Lattice constant a: theory against experiment

Ba3MnN3 (P63/m)
- calculated, r2SCAN: 8.113 Å
- lab: 8.05 Å

AgCoO2 (R-3m)
- calculated, PBEsol: 2.801 Å
- calculated, r2SCAN: 2.841 Å
- lab: 2.873 Å (3-layer polytype, powder)

ilmenite NiTiO3
- calculated, r²SCAN0: 5.005 Å
- calculated, HSE06: 5.025 Å
- calculated, PBE: 5.066 Å
- calculated, PBEsol: 5.005 Å
- calculated, r2SCAN: 5.029 Å
- calculated, PBE0: 5.021 Å
- calculated, LDA: 4.947 Å
- calculated, BLYP: 5.107 Å
- lab: 5.028 Å (powder, X-ray diffraction)
- lab: 5.039 Å (ilmenite type)
- lab: 5.044 Å (ilmenite)
- lab: 5.03 Å (295 K, powder X-ray diffraction)

AgNCO (R-3)
- calculated, HSE06: 16.11 Å
- lab: 15.39 Å (diffraction)
- lab: 15.427 Å (trigonal, single crystal, X-ray diffraction)